Task: estimate the r²SCAN result for ZrIn$_{2}$ (I4$_{1}$/amd, tetragonal).
Answer: formation energy per atom -0.4 eV/atom
When ZrIn2 (I41/amd) is measured, the formation enthalpy is -114.6 kJ/mol (298 K, drop solution calorimetry in liquid aluminium).

Task: estimate the r2SCAN+rVV10 result for cubic NbC(100) grown on cubic ZrN(100).
Answer: work per unit area to separate the interface into two free surfaces 3.75 J m-2, closest atomic contact across the interface 2.23 Å and Φ(NbC) − Φ(ZrN) 1.60 eV